Computed values

crystal  space group  case  lab value  functional  remark  result
SnBiSbTe4  R3m  Ge substituting for Bi, 1 in 4  -  rev-vdW-DF2  -  lattice parameter a 4.355 angstrom; c-axis lattice parameter 41.67 angstrom; average distance from the dopant site to its 6 nearest neighbors 3.067 angstrom; relative variation of the volume per atom -2.198 %
LaYAl6  P-6m2  neutral Al vacancy (site 1 of 2), 48-atom cell, from the pure elements  -  PBEsol  -  formation enthalpy 1.7 eV
trigonal SnGeSe<sub>4</sub>  P-3m1, trigonal  neutral antisite Se on the Ge sublattice, 24-atom simulation cell  -  PBE+D3(BJ)  -  near-Fermi-level density of states (DOS, window half-width ≈ 0.4 eV) 0.191 states/eV per atom
monoclinic MgHgI<sub>4</sub>  P2<sub>1</sub>/m, monoclinic  neutral Mg vacancy, 24-atom simulation cell  -  PBE+D3(BJ)  -  mean outward relaxation of the nearest neighbours around the defect -0.265 angstrom; largest displacement of a host atom 1.681 angstrom
diamond cubic Si(111) surface  -  film thickness: 15.8 Å, termination: H  -  PBE  -  electron affinity (EA) 3.8 eV
TiTaSi4  F222  -  -  AM05  -  near-Fermi-level density of states (DOS, window half-width ≈ 0.2 eV) 0.253 states/eV per atom
GeSiO4  C2221  Ga substituting for Ge, 1 in 4  -  PBE+D3  doubtful: it includes the strain energy of another functional's geometry  substitutional energy 1.5 eV
cubic Li<sub>4</sub>ZnCdCl<sub>8</sub>  F-43m, cubic  -  -  PBEsol  -  static dielectric constant ε<sub>0</sub> 9
WMo3Te8  Pmm2  neutral Te vacancy (site 3 of 4), 24-atom cell  -  PBE0@PBE  -  computed largest gap near E<sub>F</sub> 1.230 eV; computed energy gap between occupied and unoccupied states 1.230 eV
monoclinic SnPtS<sub>4</sub>  P2/m, monoclinic  nanosheet, 1L  -  PW91  -  electron affinity (EA) 4.8 eV
MgSnGe<sub>4</sub>O<sub>6</sub>  -  nanosheet  -  PBEsol  -  average nearest-neighbor distance 2.018 angstrom; vertical height h between the lowest and highest atoms 2.312 angstrom; lattice parameter a 5.199 angstrom; b 15.53 angstrom; average nearest-neighbor distance around Sn (CN = 4) 2.234 angstrom; average nearest-neighbor distance around Ge (CN = 4) 2.075 angstrom
trigonal CoNiCu  P3m1, trigonal  substitutional Fe impurity at the Co site, 11.1% Fe doping  -  PBE  -  near-Fermi-level density of states (DOS, window half-width ≈ 0.4 eV) 1.054 states/eV per atom; degree of spin polarisation around E<sub>F</sub> -64.38 %; total magnetization of the cell 20.9 Bohr magnetons; largest local spin magnetic moment μ<sub>spin</sub> 2.717 Bohr magnetons
monoclinic AlCu(100) surface  C2/m, monoclinic  slab thickness = 7.6 Å  -  MACE-MPA-0 (machine-learned potential)  -  surface energy γ 1.2 J m-2
triclinic La<sub>4</sub>ScIn<sub>3</sub>O<sub>12</sub>  P-1, triclinic  -  -  HSE06  doubtful: it includes the strain energy of another functional's geometry  alloy formation enthalpy from the Pnma parent compounds LaInO<sub>3</sub> and LaScO<sub>3</sub> 0.336 meV per atom
monoclinic In<sub>6</sub>NP<sub>5</sub>  P2, monoclinic  neutral In vacancy (next to 1 N), relative to the pure elements, supercell of 24 atoms  -  r2SCAN  doubtful: it includes the strain energy of another functional's geometry  formation enthalpy 4.6 eV
2H-ZnS(10-10) surface  -  slab thickness = 9.8 Å  bulk ZnS (2H, P63mc): band gap 3.91 eV (2 K, gap at Gamma)  GLLB-SC  -  computed E<sub>g</sub>^dir 4.067 eV
monoclinic GeSn<sub>2</sub>S<sub>3</sub>Se<sub>3</sub>  Cm, monoclinic  nanosheet, 1L  -  rev-vdW-DF2  -  computed E<sub>g</sub>^dir 0.512 eV
tetragonal Hf<sub>4</sub>CN<sub>2</sub>  I4/mmm, tetragonal  -  -  r2SCAN  -  near-Fermi-level density of states (DOS, window half-width ≈ 0.2 eV) 0.428 states/eV per atom
hexagonal Ca<sub>3</sub>S<sub>2</sub>Se(11-20) surface  P-6m2, hexagonal  slab thickness = 8.0 Å  -  HSE06@PBE  -  electron affinity (EA) 2.1 eV
CoPt2NiAl4  Amm2  neutral Co vacancy, under +1.5% of biaxial strain in the (001) plane (on the ordered crystal's own axes), 32-atom cell  -  vdW-DF-cx  -  near-Fermi-level density of states (DOS, window half-width ≈ 0.4 eV) 0.451 states/eV per atom; degree of spin polarisation around E<sub>F</sub> -1.27 %; total magnetization of the cell 0.617 Bohr magnetons; largest local spin magnetic moment μ<sub>spin</sub> 0.322 Bohr magnetons
fcc Cu(001) surface  -  slab thickness = 3.6 Å  work function 4.59 eV (fcc, single crystal, (001) face)  PBE  -  electron work function 4.7 eV
orthorhombic CoPtGeSi(010) surface  Pmc2<sub>1</sub>, orthorhombic  slab thickness = 18.1 Å  -  optB88-vdW  -  near-Fermi-level density of states (DOS, window half-width ≈ 0.2 eV) 0.331 states/eV per atom
hexagonal LaCl3  P63/m  -  band gap 7.0 eV  HSE06  -  computed band gap E<sub>g</sub> 5.7 eV
chalcopyrite BeSnP<sub>2</sub>  -  -  -  PET-MAD-S 1.6 (machine-learned potential)  -  C44 62.61 GPa; Poisson's ratio (Hill) 0.230; longitudinal sound speed in the polycrystalline material 5.930 km s⁻¹; S-wave velocity of the polycrystalline material 3.514 km s⁻¹; Θ<sub>D</sub> (elastic) 427.2 K
YIn2AlO6  R3  neutral O vacancy (site 2 of 2), 40-atom cell  -  HSE06@PBE  -  computed largest gap near E<sub>F</sub> 2.628 eV; computed energy gap between occupied and unoccupied states 2.628 eV
tetragonal Cd<sub>2</sub>ZnS<sub>2</sub>Se(100) surface  I-4m2, tetragonal  slab thickness = 8.1 Å  -  vdW-DF-cx  -  electron affinity (EA) 4.1 eV
monoclinic CoPt<sub>2</sub>NiSi<sub>4</sub>  Pm, monoclinic  neutral Si vacancy (site 2 of 4), relative to the pure elements, supercell of 32 atoms  -  r2SCAN  -  formation enthalpy 2.4 eV
cubic Mo(110) surface  Im-3m, cubic  slab thickness = 20.1 Å  Mo (bcc, Im-3m): mean surface energy 2.2 J/m²  PW91  doubtful: it includes the strain energy of another functional's geometry  surface energy γ 2.9 J m-2
cubic Zn<sub>4</sub>Te<sub>3</sub>Se  P-43m, cubic  -  -  Stillinger-Weber (force field)  -  Voigt–Reuss–Hill shear modulus 25.76 GPa; Young's modulus (Voigt–Reuss–Hill average) 68.17 GPa; maximum zone-centre phonon frequency ω<sub>max</sub> of the modelled cell 301.7 cm⁻¹; alloy formation enthalpy from the F-43m parent compounds ZnTe and ZnSe 10.24 meV per atom; Poisson's ratio (Hill) 0.323; longitudinal sound speed in the polycrystalline material 4.204 km s⁻¹
monoclinic WReS<sub>4</sub>  C2/m, monoclinic  nanosheet, 2-layer stack  -  rev-vdW-DF2  -  computed band gap E<sub>g</sub> 0.0 eV
monoclinic B<sub>8</sub>N<sub>7</sub>P  Pm, monoclinic  substitutional Si impurity at the B site (site 6 of 8), 12.5% Si doping  -  PBEsol  -  near-Fermi-level density of states (DOS, window half-width ≈ 0.4 eV) 0.086 states/eV per atom
rhombohedral Cs<sub>2</sub>Rb<sub>2</sub>Au<sub>7</sub>Sn<sub>2</sub>  R3m, rhombohedral  -  -  r2SCAN  -  mass per unit volume 8.441 g/cm³; average nearest-neighbor distance 2.958 angstrom; lattice parameter a 6.897 angstrom; c-axis lattice parameter 29.41 angstrom; average nearest-neighbor distance around Cs (CN = 17) 3.953 angstrom; average nearest-neighbor distance around Rb (CN = 17) 3.951 angstrom